First-principles data

crystal  space group  system  experiment  theory  remark  result
HfO8Zr3  Pmm2  -  -  PBE0  -  calculated E_g^dir 6.732 eV
Ag2I3  R-3c  under 1.5 GPa pressure  -  PBEsol  -  DOS near E_F (about ±0.2 eV) 0.942 states/eV per atom
CdSn4S5  I4/mmm  -0.75% biaxial strain in the (001) plane  -  vdW-DF-C09  -  V/N 23.4 Å³ per atom
GePd8Si7  Pm  -  -  PBEsol  -  DOS near E_F (about ±0.4 eV) 0.278 states/eV per atom
MgSnZn2O4  Cm  +1.5% uniaxial strain along [001]  -  LDA  -  reciprocal of the direction-averaged inverse hole effective mass 1.270 mₑ; strain energy 0.663 meV per atom; uniaxial tensile stress (negative in compression) 1.213 GPa
hcp Pb  P63/mmc  -  -  LDA  doubtful  mean Fermi velocity ⟨v_F⟩ 10.88 10⁵ m/s
Al4AsSb3  R3m  -  -  PBEsol  -  reciprocal of the direction-averaged inverse hole effective mass 0.198 mₑ
Fe2P  Fm-3m  -  Fe2P (P-62m): volume = 11.42 Å³/atom (85 K, diffraction)  r2SCAN  doubtful  V/N 11.7 Å³ per atom
Co2Si2Y  I4/mmm  -  -  PET-OMat-S (machine-learned potential)  -  V/N 14.6 Å³ per atom
BaLaMn2Sb4  I4mm  +1.2% biaxial strain parallel to (110)  -  SevenNet-0 (machine-learned potential)  -  V/N 29.3 Å³ per atom
cubic antiperovskite Ca3NSb  -  uniaxially strained by -2% along [110]  -  PW91  -  strain energy 3.612 meV per atom; uniaxial tensile stress (negative in compression) -2.461 GPa
N5Sc4Y  C2/m  -  -  LDA  -  heat of formation -2.32 eV atom⁻¹
Cd2SeTe  R-3m  at the lattice parameters of Sn2SeTe  -  r2SCAN  -  calculated band-gap energy 0.00 eV
InB3N2As2  P3m1  -  -  GFN1-xTB (tight binding)  -  frequency of the lowest Γ-point optical mode (negative values denote imaginary frequencies) -147.7 cm^-1
Fe2Mn  C2/m  -  -  PET-OMat-S (machine-learned potential)  -  V/N 11.2 Å³ per atom
HfSi4Ti3  Pmmm  -  -  PET-OMAD-S (machine-learned potential)  -  V/N 14.9 Å³ per atom
zinc telluride (ZnTe)  P6_3/mmc  under 1 GPa pressure  ZnTe (F-43m) at ambient pressure: density = 5.51 g/cm³ (300 K)  PBEsol  -  lattice constant a 3.978 Å; length of lattice vector c 6.578 Å; ρ 7.108 g/cc; average nearest-neighbor distance 2.825 Å; average of the 8 shortest interatomic distances from the Zn site 2.941 Å
SeSn5Te4  I4/mmm  -  -  MACE-MPA-0 (machine-learned potential)  without LO-TO splitting  highest optical phonon frequency at Γ 133 cm^-1
F6NiTi  Fm-3m  -  -  PBE  -  ρ 3.109 g/cc; average nearest-neighbor distance 1.903 Å; lattice constant a 7.781 Å; average of the 6 shortest interatomic distances from the Ti site 1.888 Å
N4Ru2TiZr  Cmmm  under 2 GPa pressure  -  LDA  -  DOS near E_F (about ±0.2 eV) 0.777 states/eV per atom; largest local spin magnetic moment μ_spin 0.000 Bohr magnetons
KBiSn2O6  P4/mmm  -  -  r2SCAN  doubtful  reciprocal of the direction-averaged inverse hole effective mass 1.626 mₑ
AgCu3F12V2  Cmmm  -  -  r2SCAN  -  magnetic moment per atom 0.18 μB/atom
trilithium bismuthide (Li3Bi)  P6_3/mmc  uniaxially strained by -2.4% along [0001]  -  PBE  -  electron effective mass m* 0.27 mₑ
Co3P2Si  Cmc2_1  -  -  PBE  -  largest local spin magnetic moment μ_spin 0.000 Bohr magnetons